DFT results

## CaSr2As2 in P-3m1
PBEsol results
mean atomic volume: 29.9 Å3/atom

## WNbFe in Imma
HISS results
mean atomic volume: 15.5 Å3/atom

## orpiment (arsenic trisulfide) in P21/c
rVV10 results
mean atomic volume: 24.0 Å3/atom
lab value: volume = 23.38 Å³/atom (diffraction)

## GaAlTeSSe in P1
LDA results
mean atomic volume: 24.8 Å3/atom

## YScAsTe in R3m
HSE06 results
mean atomic volume: 24.7 Å3/atom

## AlN in F-43m, -2% uniaxial strain along [110]
MEAM (force field) results
mean atomic volume: 10.3 Å3/atom
lab value: unstrained AlN (P63mc): volume = 10.43 Å³/atom (diffraction)

## MgRuIrGe in F-43m
PBEsol results
mean atomic volume: 13.8 Å3/atom

## MgCd2Zn2S5 in Imm2, +0.5% biaxial strain in the (001) plane
PET-OMat-S (machine-learned potential) results
mean atomic volume: 23.1 Å3/atom

## ScCoIr2B2 in Cccm, +2% biaxial strain in the (010) plane
PBEsol results
mean atomic volume: 12.2 Å3/atom

## PtGeSi in P4/nmm
r²SCAN results
mean atomic volume: 17.1 Å3/atom

## AlClIBr in P1
MACE-MPA-0+D3(BJ) (machine-learned potential) results
mean atomic volume: 28.7 Å3/atom

## TaV in Pm-3m, 1 + 1 superlattice
r²SCAN results
mean atomic volume: 15.7 Å3/atom

## In3BN2P2 in P-4m2
r2SCAN-L results
mean atomic volume: 16.9 Å3/atom

## KSrMgIn in F-43m
PBEsol results
mean atomic volume: 34.6 Å3/atom

## CaIrSi3 in I4mm
HSE12s results
mean atomic volume: 17.1 Å3/atom

## MgCuZn2 in P4/mmm
r²SCAN results
mean atomic volume: 14.6 Å3/atom